## O1-NiO2 [P-3m1]
r2SCAN+rVV10 results
calculated band-gap energy: 1.27 eV

## ScIn2Cu3O6 (scandium indium copper oxide) [C2/m, No. 12], (010) face, thickness t = 14.8 Å
r2SCAN meta-GGA results
electron affinity χ: 3.44 eV

## IrRh4Al5 [P4/m], neutral Ir-on-Rh antisite, 30-atom cell, from the pure elements
PET-OMat-S (machine-learned potential) results
defect formation energy: 0.25 eV

## ordered Hf0.5Ti0.5GeSi(100) surface [C2, No. 5], thickness t = 6.5 Å
DFT (PBE) results
remark: doubtful: it includes the strain energy of another functional's geometry
γ_surf: 1.57 J m-2

## Zn2SO [P-4m2, No. 115]
PET-OMAD-S+D3(BJ) (machine-learned potential) results
B0: 107 GPa

## marcasite-type FeSe2 [Pnnm]
DFT (PBEsol) results
remark: doubtful: it includes the strain energy of another functional's geometry
formation energy per atom: -0.45 eV/atom
lab value: formation enthalpy = -108.7 kJ/mol (powder, 298.15 K, assessed thermochemical data)

## aluminum (Al), thin film exposing the (111) face, thickness of about 12 Å, with substitution of the outermost Al by In
DFT-LDA results
WF: 4.01 eV

## GdFe2Ge2 [I4/mmm], (100) surface, 6.0 Å film
DFT (PBEsol) results
density of states within about 0.2 eV of the Fermi energy: 0.933 states/eV per atom
degree of spin polarisation around EF: -18.59 %
maximum local spin moment: 6.722 μB

## CoNi3Si8 (cobalt nickel silicide) [Cmmm, No. 65]
DFT (PBEsol) results
lattice parameter a: 7.574 angstrom
b-axis length: 10.70 angstrom
cell length c: 3.785 angstrom

## PtNiGe [Pmmn], (100) surface, 4.2 Å film
DFT (PBEsol) results
γ_surf: 1.56 J m-2

## In2PBr [Pmn2_1, No. 31], 2D sheet, layer number N = 1
PBE+D3(BJ) results
average nearest-neighbor distance ⟨dNN⟩: 2.666 angstrom
thickness d from the bottommost to the topmost atom: 9.525 angstrom
lattice parameter a: 3.847 angstrom
b-axis length: 5.431 angstrom

## 2H-germanium(0001) surface, 13.2 Å thick hydrogen-passivated film
DFT (PBEsol) results
electron affinity χ: 4.19 eV

## orthorhombic MgGeN2 [Pna21], (100) surface, 13.7 Å film
DFT-LDA results
IP: 4.94 eV

## ordered Ba0.5Sr0.5CaSn [Pmn2_1, No. 31], K on the Ca site (K_Ca) (site 2 of 2), substitution level 1/8
DFT (PBE) results
remark: doubtful: it includes the strain energy of another functional's geometry
substitution energy E_sub: 1.41 eV

## ordered Sn0.5Ge0.5CrTe3, 2D sheet
PET-OMat-S (machine-learned potential) results
remark: doubtful: the cell and its end members may not have kept one structure
mixing enthalpy ΔH_mix with respect to GeCrTe3 and SnCrTe3 in the same 2D structure: 3.600 meV atom⁻¹

## YGe2SbTe5 [P3m1, No. 156], neutral missing Te atom (v_Te) (next to 3 Ge and 3 Sb), periodic cell with 36 atoms
rev-vdW-DF2 results
mean outward displacement of first-shell atoms from the defect site: -0.067 angstrom
maximum displacement of a host atom from its unrelaxed position: 0.315 angstrom

## B11SiAs2 [Cm, No. 8], middle pair
r2SCAN meta-GGA results
remark: doubtful: the reference from which the result counts may be unsound
pair association energy (negative favors association): 1.084 eV

## Sn2SiGe3 [P3m1, No. 156]
DFT (PBEsol) results
lattice parameter a: 4.196 angstrom
cell length c: 10.27 angstrom

## cubic zinc telluride, Cd on the Zn site (Cd_Zn), substitution level 1/16
PBE0@PBE results
calculated widest gap in the density of states around EF: 2.682 eV
calculated energy of the lowest unoccupied state relative to the highest occupied state: 2.682 eV
lab value: undoped ZnTe (F-43m): band gap = 2.26 eV

## Co2TiSnO6 (cobalt titanium tin oxide) [R3, No. 146]
DFT (PBEsol) results
maximum local spin moment: 2.558 μB

## CuPt-ordered InP0.5As0.5(11-20) surface, thickness t = 4.2 Å
DFT (PBEsol) results
IP: 5.25 eV

## HfMoCN [P3m1, No. 156]
DFT-LDA results
lattice parameter a: 2.950 angstrom
cell length c: 5.695 angstrom
density: 11.63 g/cc
average nearest-neighbor distance ⟨dNN⟩: 2.184 angstrom
shortest interatomic distance: 2.145 angstrom

## ordered Hf0.5Zr0.5O2(010) surface [P2_1/m, No. 11], thickness t = 7.1 Å
SevenNet-0+D3(BJ) (machine-learned potential) results
γ_surf: 1.36 J m-2

## Si4Ge2CSn [Pm, No. 6]
GFN1-xTB (tight binding) results
volume: 20.6 Å3/atom

## InBP2 [R3m], Zn substituting for In, 1 in 7
DFT-LDA results
remark: doubtful: it includes the strain energy of another functional's geometry
substitution energy E_sub: -1.08 eV

## lithium thiogallate (LiGaS2) [P-3m1, No. 164], (10-10) face, thickness t = 18.3 Å
DFT (PBEsol) results
average nearest-neighbor distance ⟨dNN⟩: 2.469 angstrom
film thickness t from the outermost nuclear positions: 17.47 angstrom
shortest interatomic distance: 2.348 angstrom

## ordered Ga0.4Al0.6As0.8Sb0.2 [Cm, No. 8], neutral missing As atom (v_As) (site 1 of 4), 30-atom supercell, referenced to the pure elements
DFT-LDA results
remark: doubtful: it includes the strain energy of another functional's geometry
defect formation energy: 3.46 eV

## 4H-Ag [P63/mmc]
PBE+SOC results
density of states within about 0.2 eV of the Fermi energy: 0.274 states/eV per atom
average Fermi velocity: 13.57 10⁵ m/s

## ordered Zn0.2Cd0.8S0.8Se0.2 [Cm, No. 8]
HSE06@PBE results
calculated band-gap energy: 1.83 eV

## tantalum hemicarbide (Ta2C) [R-3m, No. 166], (11-20) face, thickness t = 7.7 Å
DFT (PBE) results
WF: 3.42 eV

## vanadium(III) oxychloride (VOCl) [Pmmn, No. 59], 2D sheet, layer number N = 1
DFT-LDA results
energy of cleavage: 0.19 J m-2

## CrReO4 (chromium rhenium oxide) [P-43m, No. 215], N on the O site (N_O), x_N = 6.25%
DFT (PBEsol) results
remark: doubtful: the moment doesn't fit the electron count, so bands are partly filled on this k-mesh
calculated energy of the lowest unoccupied state relative to the highest occupied state: 0.000 eV